According to r²SCAN, BeCd4S5 (space group I-4m2) has a hole eff. mass (directional harmonic avg.) of 0.405 m_0.

According to GGA-PBEsol, tetragonal Cu5SnSb (space group P4/mmm) has a resistivity ρ at 300 K of 8.5 μΩ-cm.

At the HSE06 level, triclinic WMo2 (space group P-1) (remark: without LO-TO splitting) shows a highest optical phonon frequency at Γ of 272 cm-1.

At the MACE-MPA-0 (machine-learned potential) level, Cu2Sn2As3Sb (space group C2) shows an enthalpy of formation of -0.01 eV per atom.

At the GGA-PBEsol level, rhombohedral ordered Cd0.25Zn0.75S0.25Te0.75 (space group R3m) shows a calculated electronic band gap of 0.82 eV.

At the HSE06 level, BaSr2NiO4 (space group C2/c) shows an enthalpy of formation of -2.31 eV per atom.

At the r²SCAN level, monoclinic MgZn3Hg2O6 (space group Pm) shows a CBM effective mass of 0.30 m_0.

According to SCAN, orthorhombic Si3Al5 (space group Cmmm) has a V/N of 15.4 Å^3/atom.

At the r²SCAN level, tetragonal Pd5InAs (space group P4/mmm) shows an enthalpy of formation of -0.54 eV per atom.

At the r²SCAN level, tetragonal Ag5AuCu2 (space group I4/mmm) shows a resistivity ρ at 300 K of 3.2 μΩ-cm.

According to GGA-PBEsol, rhombohedral ordered Mg0.5Hg0.5S (space group R-3m) has an enthalpy of formation of -0.77 eV per atom.

According to LDA, cubic Ta2NbRe (space group Fm-3m) has an enthalpy of formation of -0.25 eV per atom.

At the MACE-MPA-0 (machine-learned potential) level, ZrHfCN (space group I-4m2) shows a single-crystal elastic constant C44 of 174.2 GPa, a ν_VRH of 0.226, a polycrystalline longitudinal sound velocity of 7.277 km s⁻¹, a transverse sound velocity v_t of the polycrystalline aggregate of 4.331 km s⁻¹ and a Debye temperature derived from elastic moduli of 618.9 K.

At the r²SCAN level, tetragonal Hg2AgAlTe4 (space group I-42m) shows a Debye temperature derived from elastic moduli of 160.2 K.

At the r²SCAN level, cubic ordered Hf0.5Ti0.5Ru (space group Fm-3m) (+2.4% biaxial strain in the (001) plane, other dimensions held) shows an electronic density of states near the Fermi level (within about 0.2 eV) of 0.193 states/eV per atom, a strain energy of 28.53 meV/atom and a half-trace of the in-plane stress tensor (compression negative) of 11.53 GPa.

At the GGA-PBEsol level, cubic InNiSn (space group F-43m) shows an enthalpy of formation of -0.22 eV per atom.

According to r²SCAN, orthorhombic Cu2SnTe3 (space group Imm2) (+1.6% biaxial strain in the (001) plane) has a wavenumber of the lowest-lying optical phonon at the Brillouin zone centre (negative if imaginary) of 48.14 cm-1.

According to TPSS, rhombohedral Al2GaSb3 (space group R3) has a V/N of 29.7 Å^3/atom.

At the mBJ level, rhombohedral MgLa2HfO6 (space group R-3) shows a calculated min. direct gap of 4.515 eV.

At the PET-MAD-S 1.6 (machine-learned potential) level, La2AsTe (space group C2/m) shows a V/N of 31.8 Å^3/atom.

According to r2SCAN+rVV10, rhombohedral TaTiCN (space group R3m) has an electronic density of states near the Fermi level (within about 0.2 eV) of 0.323 states/eV per atom, a mean carrier speed at the Fermi energy of 6.845 10⁵ m/s, a Drude plasma energy ħω_p averaged over directions of 6.858 eV, a bare in-plane plasma frequency ω_p,ab of 7.551 eV, a ħω_p,c of 5.202 eV and a ρ_0λ averaged over transport directions of 8.329 10⁻¹⁶ Ω m².

According to r²SCAN, hexagonal Zr2As (space group P-62m) (on the lattice of Ti2As) (remark: doubtful: the average over energy may be far from the value at the Fermi level itself, and can even change the other way) has an electronic density of states near the Fermi level (within about 0.2 eV) of 0.586 states/eV per atom.

At the r²SCAN level, Hg3ZnSe4 (space group I-42m) (remark: without LO-TO splitting) shows a highest optical phonon frequency at Γ of 201 cm-1.

As measured, unstrained Mg2GeO4 (Fd-3m) has a highest zone-centre phonon of 777 cm⁻¹ (powder, Raman). At the GGA-PBEsol level, γ-Mg2GeO4 (-3% uniaxial strain along [001]) (remark: without LO-TO splitting) shows a highest optical phonon frequency at Γ of 757 cm-1.